Simulation summary

Crystal & Symmetry & Case & experiment & Method & Cell volume per atom [Å^3/atom] \\
\hline
Zr3In & P63/mmc & - & Zr3In (Pm-3m): volume 22.18 Å³/atom (diffraction) & HSE06 & 22 \\
AgCoSe2 & I-42d & - & - & LDA & 20 \\
orthorhombic Sc6Pd3Li2Ag & Immm & - & - & SevenNet-0 (machine-learned potential) & 19 \\
trigonal La4Y2O9 & P-3m1 & - & - & r²SCAN & 15 \\
Ca2SiO4 & Fddd & - & Ca2SiO4 (P21/c): volume 12.37 Å³/atom (diffraction) & MACE-MPA-0 (machine-learned potential) & 14 \\
orthorhombic ordered In0.25Ga0.75P & Amm2 & - & - & PBEsol & 21 \\
trigonal ordered Ba0.5Sr0.5PtAs & P-3m1 & - & - & r2SCAN+SOC & 25 \\
trigonal SnSi5C6 & P3m1 & - & - & PET-OMAD-S (machine-learned potential) & 11 \\
Rh2O3(II)-type Ga2O3 & - & - & Ga2O3 (C2/m): volume 10.44 Å³/atom (273 K, diffraction) & PET-MAD-S 1.6 (machine-learned potential) & 9 \\
Al5AsSb4 & R3m & - & - & r²SCAN & 28 \\
tetragonal ordered Cs0.5Rb0.5CdP & P4mm & biaxially strained by -1.6% in the (001) plane & - & LDA & 26 \\
hexagonal NbNiSi & P-62m & - & - & r2SCAN+rVV10+SOC & 13 \\
rhombohedral ordered In0.6Ga0.4As & R3m & biaxially strained by +1.5% in the (0001) plane & - & PBEsol & 27 \\
LaCuN & P4/nmm & - & - & HISS & 17 \\
cubic BeZn3S4 & P-43m & - & - & PBEsol & 18 \\
IrPt4 & I4/m & - & - & SevenNet-l3i5 (machine-learned potential) & 15 \\
tetragonal CaRu2GeAs & I4mm & biaxially strained by -0.5% in the (100) plane & - & HSE06 & 18 \\
cubic ZrPd2Cd & Fm-3m & - & - & PET-OMAD-S (machine-learned potential) & 17 \\
chalcopyrite LiGaSe2 & - & - & LiGaSe2 (Pna21): volume 22.98 Å³/atom (diffraction) & LDA & 22 \\
Si & P21/m & at 2 GPa & Si (Fd-3m) at ambient pressure: volume 20.02 Å³/atom (diffraction) & modified Tersoff (force field) & 20 \\
orthorhombic Ba2PdPtGe6 & Amm2 & - & - & r²SCAN & 22 \\
tetragonal Pb3ZnSe4 & I-42m & - & - & HSE06 & 35 \\
stannite-type Cu2ZnGeSe4 & - & -2.4% axial strain in the [100] direction & unstrained Cu2ZnGeSe4 (I-42m): volume 21.73 Å³/atom (diffraction) & PBEsol0 & 21 \\
tetragonal Co4Pt5 & I4/mmm & - & - & EAM (force field) & 13 \\